Computed values

rock-salt YSe (Fm-3m)
functional: linear response in r2SCAN
r2SCAN electron-phonon coupling strength: 0.96

rocksalt LaO
functional: linear response in r2SCAN
r2SCAN electron-phonon coupling strength: 1.09
experimental value: electron–phonon coupling constant = 0.68 (polycrystal, by McMillan's formula, McMillan equation)